Computed values

Task: estimate the LDA result for L12 TiPt3 in Pm-3m, cubic.
Answer: volume per atom 15 Å³ per atom
Measurements on TiPt3 (Pm-3m) find a volume of 14.80 Å³/atom (diffraction).

Task: estimate the MACE-MPA-0 (machine-learned potential) result for ordered Cd0.25Zn0.75Te in P3m1, trigonal.
Answer: volume per atom 32 Å³ per atom

Q: What does MACE-MPA-0 (machine-learned potential) give for Ti3MoCN3 in Amm2, orthorhombic (-2% biaxial strain in the (001) plane)?
A: The volume per atom is 9 Å³ per atom.

Q: What does PBE give for Ti3C2Si MAX phase?
A: The volume per atom is 12 Å³ per atom.
Experiment gives it a volume of 11.89 Å³/atom (diffraction).

Task: estimate the LDA result for RuCoGa2 in P4/mmm, tetragonal.
Answer: volume per atom 12 Å³ per atom

Q: What does MACE-MPA-0 (machine-learned potential) give for Co2PtAl in Pmmm (+0.8% biaxial strain in the (100) plane)?
A: The volume per atom is 13 Å³ per atom.

Task: estimate the SCAN result for TaGa2 in P6/mmm, hexagonal.
Answer: volume per atom 16 Å³ per atom

Q: What does PBE give for ordered AlP0.25As0.5Sb0.25 in Cm, monoclinic?
A: The volume per atom is 24 Å³ per atom.

Q: What does PBE+D3(BJ) give for As2Se3 in P21/c, monoclinic?
A: The volume per atom is 24 Å³ per atom.
Experiment gives it a volume of 25.62 Å³/atom (diffraction).

Task: estimate the MACE-MPA-0 (machine-learned potential) result for 2H-Ge (started as lonsdaleite).
Answer: volume per atom 24 Å³ per atom
In experiments on Ge (Fd-3m), the volume is 22.64 Å³/atom (298 K, diffraction).

Q: What does PBEsol give for siderite (FeCO3) (+0.8% biaxial strain in the (0001) plane)?
A: The volume per atom is 9 Å³ per atom.
Measurements on unstrained FeCO3 (R-3c) find a volume of 9.76 Å³/atom (diffraction).

Task: estimate the PBEsol result for AlTaO4 in Pbcn.
Answer: volume per atom 10 Å³ per atom
When it is measured, the volume is 10.06 Å³/atom (diffraction).

Q: What does PBE give for baddeleyite-type NbNO in P21/c, monoclinic (+3% uniaxial strain along [001])?
A: The volume per atom is 11 Å³ per atom.
In experiments on unstrained NbNO (P21/c), the volume is 10.65 Å³/atom (diffraction).

Task: estimate the MACE-MPA-0 (machine-learned potential) result for LuYAl2O6 in Fm-3m.
Answer: volume per atom 10 Å³ per atom

Q: What does PBEsol give for InBN2 in Cm, monoclinic (+2% uniaxial strain along [010])?
A: The volume per atom is 11 Å³ per atom.

Task: estimate the PBEsol result for ordered Zr0.5Ti0.5Si0.5Ge0.5 in Pm, monoclinic.
Answer: volume per atom 17 Å³ per atom

Q: What does PBEsol give for YCr5Fe7 in Imm2 (+2% biaxial strain in the (001) plane)?
A: The volume per atom is 12 Å³ per atom.

Task: estimate the PET-OMat-S (machine-learned potential) result for ScAs2AlO6 in R3, rhombohedral (at 7.5 GPa).
Answer: volume per atom 12 Å³ per atom

Task: estimate the r2SCAN result for NaLaFeTaO6 in F-43m, cubic.
Answer: volume per atom 12 Å³ per atom

Q: What does PBE give for Mn6PtNi5 in P2/m (-1.2% biaxial strain in the (010) plane)?
A: The volume per atom is 13 Å³ per atom.

Q: What does PET-OMat-S+D3(BJ) (machine-learned potential) give for Bi5SbSe2Te7 in P3m1, trigonal (+1% biaxial strain in the (0001) plane)?
A: The volume per atom is 32 Å³ per atom.

Task: estimate the PBEsol result for BaSrNiAsO6 in F-43m, cubic.
Answer: volume per atom 12 Å³ per atom

Q: What does revPBE give for ordered Cs0.5Na0.5F in R-3m, rhombohedral (+0.5% biaxial strain in the (0001) plane)?
A: The volume per atom is 22 Å³ per atom.

Task: estimate the AM05 result for HfWN2 in P4/mmm.
Answer: volume per atom 11 Å³ per atom